Computed values

ordered Ge₀.₁₂₅Si₀.₈₇₅ (Cm), (001)-plane biaxial strain: -2.4% by GFN1-xTB (tight binding) → calculated band gap 0.21 eV
Sn₂Hf₃S₅Se₅ (P3m1) by r2SCAN+rVV10 → hole mass (harmonic mean over directions) 0.288 m_e
HfS (I41md) by vdW-DF3-opt1 (remark: without LO-TO splitting) → highest zone-center phonon frequency 358 cm⁻¹
hcp elemental potassium (P6₃/mmc) by r2SCAN-L → volume 72.5 Å³ per atom [measured: K (Im-3m): volume = 75.62 Å³/atom (diffraction)]
ordered Ta₀.₆₂₅Nb₀.₃₇₅ (P4/mmm) by LDA → density of states within about 0.2 eV of the Fermi level 1.402 states/eV per atom
AlLaSb₂S₆ (R3m) by MS1 (remark: doubtful: it includes the strain energy of another functional's geometry) → formation energy -0.79 eV per atom
Ca2Pt3Si (R-3m) by GGA-PBEsol (remark: without LO-TO splitting) → highest zone-center phonon frequency 280 cm⁻¹
BeMgSe₂ (Pmc2₁) by mBEEF (remark: doubtful: it includes the strain energy of another functional's geometry) → energy of mixing from MgSe and BeSe in the P63mc structure 59.87 meV/atom
GaIn₂P₃ (I4̄m2), at a pressure of 1 GPa by r²SCAN (remark: without LO-TO splitting) → highest zone-center phonon frequency 355 cm⁻¹
Al₂Sr₃As₄ (C2/c), at a pressure of 1 GPa by HSE → calculated band gap 1.76 eV
Al₆RhNi₃Nb₂ (I4mm), at a pressure of 5 GPa by PET-MAD-S 1.6 (machine-learned potential) → lowest optical phonon at the zone centre (negative if imaginary) 131.8 cm⁻¹
Hf₃Te₂ (I4/mmm) by rev-vdW-DF2 → formation energy -0.60 eV per atom
aluminum orthotantalate (AlTaO₄) (F4̄3m), same cell size and shape as AlVO₄ by HSE → lowest optical phonon at the zone centre (negative if imaginary) -223.8 cm⁻¹
TaLiNaCsS₄ (I4̄), at a pressure of 4 GPa by HSE → calculated band gap 3.53 eV
AlGaSe₃ (Cc) by GGA-PBEsol → volume 24.5 Å³ per atom
PbCd3Se2Te2 (Amm2) by r²SCAN → formation energy -0.58 eV per atom
ordered MgGe₀.₅Si₀.₅As₂ (I4̄) by LAK → volume 24.8 Å³ per atom
Y6BiO12 (R-3), -0.8% uniaxial strain along [0001] by r²SCAN → density of states within about 0.4 eV of the Fermi level 0.574 states/eV per atom, energy relative to the unstrained cell 0.590 meV/atom, uniaxial stress, positive in tension -1.713 GPa
ZnSnSbBi (R3m) by GGA-PBEsol → elastic Debye temperature 161.0 K
Ga₂InP₂As (I4̄m2) by DD-RSH-CAM → calculated band gap 1.51 eV
discandium trisulfide (Sc₂S₃) (P2₁/m) by PET-MAD-S 1.6+D3(BJ) (machine-learned potential) → formation energy -2.27 eV per atom [measured: Sc2S3 (Fddd): formation enthalpy = -1171.5 kJ/mol (298 K)]
ordered In₀.₅Ga₀.₅As₀.₇₅P₀.₂₅ (C2) by HSE → energy of mixing from InGaP2 and InGaAs2 in the I-42d structure 3.353 meV/atom
SnZnCdSe₄ (I4̄) by r2SCAN+D3(BJ) → calculated smallest direct gap 1.359 eV
Cs₂I₂S₅O (Cm) by GGA-PBEsol → hole mass (harmonic mean over directions) 0.898 m_e, shear modulus (Hill average) 7.82 GPa, Young's modulus (Hill average) 19.82 GPa, highest zone-centre vibration of the computed cell 676.8 cm⁻¹, energy of mixing from CsIO3 and CsIS3 in the R3m structure 33.52 meV/atom, Poisson's ratio (Hill average) 0.267